When O6RbSbV2 (I-42m, #121) (at 3 GPa) is calculated with PBEsol (remark: doubtful), the average volume per atom is 11.0 Å³/atom.
We ran PBEsol on As6BiRb3Se12 (P-3, #147) (on the lattice of K3BiAs6Se12) (remark: doubtful) and found that its orientationally averaged effective hole mass (harmonic average) is 1.083 m0.
We ran rev-vdW-DF2 on FeTe3 (P21/m) (on the lattice of TiTe3) and found that its calculated band gap is 0.00 eV.
We ran GW (G0W0 from r2SCAN) on MgBe4SSe4 (R3m) (+1% biaxial strain in the (10-10) plane) and found that its calculated minimum direct band gap is 4.266 eV.
We ran PET-OMat-S (machine-learned potential) on Sn6SSe4Te (P3m1) and found that its average volume per atom is 28.3 Å³/atom.
When AlCo2Ni (Fm-3m, #225) (+1.6% uniaxial strain along [111]) is calculated with SCAN, the calculated band gap is 0.00 eV.
We ran WC on Ru7ScZr (Cm, #8) and found that its electronic DOS in a window of about ±0.2 eV centered on the Fermi energy is 1.051 states/eV per atom.
We ran rVV10 on C3H12AlN (R3m, #160) (+3.6% biaxial strain in the (11-20) plane) and found that its average volume per atom is 9.2 Å³/atom.
We ran HSE06 on LaPRh (I4_1md, #109) and found that its average volume per atom is 20.3 Å³/atom.
We ran PBEsol on ordered YSi0.5Ge0.5 (Amm2, #38) and found that its K0 is 92 GPa.
We ran MS0 on ordered CsK0.5Rb0.5Se3 (Cm, #8) and found that its effective mass of electrons is 0.56 m0.
We ran PBEsol on Cs2PdMgBr6 (I4/mmm) and found that its effective mass of electrons is 0.56 m0.
We ran PBEsol on HfZr5GaSb2 (Amm2) (-3% biaxial strain in the (001) plane) and found that its average volume per atom is 20.5 Å³/atom.
When ordered Sn0.5Ge0.5Si2N4 (Pm, #6) (+1% uniaxial strain along [100]) is calculated with GFN1-xTB (tight binding), the effective mass of electrons is 1.47 m0.
In the lab, CO2 (Pa-3) shows a volume of 14.82 Å³/atom (150 K, diffraction). When carbon dioxide (Pbcn, #60) is calculated with LDA, the average volume per atom is 12.3 Å³/atom.
When CoF6Ge2 (P-1, #2) (on the lattice of CrGe2F6) is calculated with rev-vdW-DF2, the largest local magnetic moment (spin contribution) is 2.681 μ_B.
We ran PBEsol on TiNiSi-type CoMnSi (+1% biaxial strain in the (001) plane) and found that its longest Si–X distance (X = first-shell neighbor) is 2.530 Å and its (001) out-of-plane strain is -0.757 %.
We ran LDA on Ta2TiWCo8 (P-4m2) (at 2 GPa) and found that its net magnetization is 0.14 μB/atom.
When TaNbRuCo3 (R3m) (+0.8% biaxial strain in the (11-20) plane) is calculated with PBEsol, the average volume per atom is 13.1 Å³/atom.
We ran PET-OMat-S (machine-learned potential) on GaNi4Sc5 (P4/mmm, #123) and found that its ΔHf is -0.53 eV/atom.
When BaPtZn3 (Pm-3m, #221) is calculated with PBEsol, the Voigt-Reuss-Hill Poisson ratio ν_VRH is 0.339.
When ordered In0.5Ga0.5As0.75Sb0.25 (Fmm2, #42) is calculated with HSE03, the calculated band gap is 0.25 eV.
We ran PBEsol on O9V4 (Pnma, #62) (+1% uniaxial strain along [010]) and found that its net magnetization is 0.14 μB/atom.
In experiments on MgO (Fm-3m) at ambient pressure, the band gap is 7.8 eV (direct). We ran HSE06 on MgO (Pm-3m) (at 16 GPa) and found that its calculated minimum direct band gap is 6.388 eV and its orientationally averaged effective hole mass (harmonic average) is 1.008 m0.